How well do first-principles methods describe YbHCl (P4/nmm)?

Lattice constant c
- calculated, HSE06: 6.925 Å
- lab: 6.806 Å (PbFCl type (matlockite), single crystal, single-crystal X-ray diffraction)
- lab: 6.801 Å (powder, Guinier X-ray diffraction)

Density
- calculated, r2SCAN: 7.17 g/cm³
- calculated, HSE06: 6.8 g/cm³
- lab: 6.875 g/cm³ (PbFCl type (matlockite), single crystal, X-ray density, single-crystal X-ray diffraction)

Lattice constant a
- calculated, HSE06: 3.844 Å
- lab: 3.855 Å (powder, Guinier X-ray diffraction)
- lab: 3.856 Å (PbFCl type (matlockite), single crystal, single-crystal X-ray diffraction)